1. zircon-type LuVO4 (space group I41/amd), (110) surface, 7.5 Å film: PBE calculated band-gap energy 2.6 eV; vs measured: bulk LuVO4 (I41/amd): band gap 3.87 eV (luminescence excitation spectra)
2. Sn2Ge2Se3Te (space group Pm): rev-vdW-DF2 calculated band-gap energy 0.6 eV
3. Ta$_2$S$_5$ (space group Pmmn, no. 59): PBEsol (remark: doubtful: the gap is so narrow that the bands may be crossed or inverted) calculated band-gap energy 0.1 eV
4. LiInO2 (space group I41/amd), (100) surface, 4.3 Å film: HSE06@PBE calculated band-gap energy 3.2 eV; vs measured: bulk LiInO2 (tetragonal, I41/amd): band gap 4.0 eV (powder, UV-vis diffuse reflectance)
5. NiAs-type chromium antimonide(10$\bar{1}$0) slab, 10.1 Å film: AM05 calculated band-gap energy 0.0 eV; vs measured: bulk CrSb (P63/mmc): band gap 0 eV (a metal, no gap)
6. TaNbO$_5$(010) slab (space group P2$_1$/m, no. 11), 5.7 Å film: PBEsol calculated band-gap energy 2.2 eV
7. Ga5P4As (space group Cm), (010) surface, 3.9 Å film: HSE06@PBE calculated band-gap energy 2.5 eV; vs measured: bulk GaP0.8As0.2 (alloy, F-43m): band gap 2.06 eV (polycrystal, indirect, photovoltaic and luminescence)
8. w-BN (space group P63mc): non-SCC DFTB+LJ (tight binding) calculated band-gap energy 8.5 eV; vs measured: BN (P63/mmc): optical gap 5.96 eV (deep-UV photoluminescence)
9. WMoTe4 (space group C2/m), sheet, 1 layer: PBE calculated band-gap energy 1.1 eV
10. germanium-I(001) slab, 8.5 Å film, hydrogen-capped: PBE calculated band-gap energy 1.1 eV
11. ordered NbAs$_{0.5}$P$_{0.5}$ (space group Pmm2, no. 25): HSE06 calculated band-gap energy 0.0 eV
12. Cu (space group Fm-3m), (111) surface, 4.2 Å film: revPBE calculated band-gap energy 0.0 eV; vs measured: bulk Cu (Fm-3m): band gap 0 eV (a metal, no gap)
13. Li3Al2 (space group R-3m): r2SCAN calculated band-gap energy 0.0 eV
14. Bi$_2$InSbTe$_6$ (space group Pm, no. 6): PBE+D3 (remark: doubtful: so small a gap may close between the k-points) calculated band-gap energy 0.0 eV
15. alpha-tellurium dioxide(001) slab, 7.4 Å film: HSE06@PBE calculated band-gap energy 4.5 eV; vs measured: bulk TeO2 (α, P41212): optical gap 3.75 eV
16. MgPb$_4$SnSe$_5$S (space group Pm, no. 6): HSE06@PBE calculated band-gap energy 0.5 eV
17. B20 manganese monosilicide(001) slab (space group P2$_1$3, no. 198), 6.7 Å film: LDA calculated band-gap energy 0.0 eV; vs measured: bulk MnSi (P213): band gap 0 eV (a metal, no gap)
18. In$_2$GaP$_2$As(010) slab (space group Imm2, no. 44), 8.3 Å film: HSE06+D3(BJ) calculated band-gap energy 1.7 eV
19. MoTiC2 (space group P-6m2), (11-20) surface, 7.1 Å film: RPBE calculated band-gap energy 0.0 eV
20. PbSnI$_6$ (space group R3, no. 146), atomically thin sheet, 1 layer: HSE06@PBE calculated band-gap energy 1.5 eV
21. B$_5$N$_2$P$_3$(010) slab (space group Imm2, no. 44), 14.8 Å film: PBE+D3(BJ) calculated band-gap energy 0.0 eV
22. indium phosphide (InP), film, in (110) orientation,, about 12 Å thick, with Sb for the outermost P: HSE06@PBE calculated band-gap energy 0.9 eV
23. Pt2GeSi (space group Pmma), (100) surface, 5.0 Å film: PBE calculated band-gap energy 0.0 eV
24. wurtzite cadmium telluride(11$\bar{2}$0) slab (space group P6$_3$mc, no. 186), 6.9 Å film: PBEsol calculated band-gap energy 1.9 eV; vs measured: CdTe (P63mc): band gap 1.47 eV (film, UV-Vis absorption)
25. Ga$_2$Al$_2$N$_3$As(010) slab (space group Cm, no. 8), 5.1 Å film: PBE calculated band-gap energy 1.1 eV
26. Hf$_3$CrN$_4$ (space group P4/mmm, no. 123): SCAN calculated band-gap energy 0.0 eV
27. cubic K2SiF6 (space group Fm-3m), (110) surface, 8.6 Å film: PBEsol calculated band-gap energy 6.9 eV; vs measured: bulk K2SiF6 (Fm-3m): optical gap 9.6 eV (powder, 7.3 K, exciton peak in synchrotron VUV luminescence excitation spectrum)
28. ordered Hf$_{0.5}$Zr$_{0.5}$Cl$_4$ (space group P2, no. 3): HSE06@PBE calculated band-gap energy 5.2 eV
29. AlIn$_2$Ga$_9$N$_{12}$ (space group P31m, no. 157): PW91 calculated band-gap energy 1.5 eV
30. Ba$_2$Pb$_2$Hf$_2$ZrTiO$_{12}$ (space group Fmmm, no. 69): LDA calculated band-gap energy 2.7 eV
31. Fe$_5$Ni$_2$(100) slab (space group C2/m, no. 12), 8.2 Å film: PBE calculated band-gap energy 0.0 eV
32. YbH2 (space group Pnma), (001) surface, 9.8 Å film: PBEsol (remark: 4f levels left out) calculated band-gap energy 2.5 eV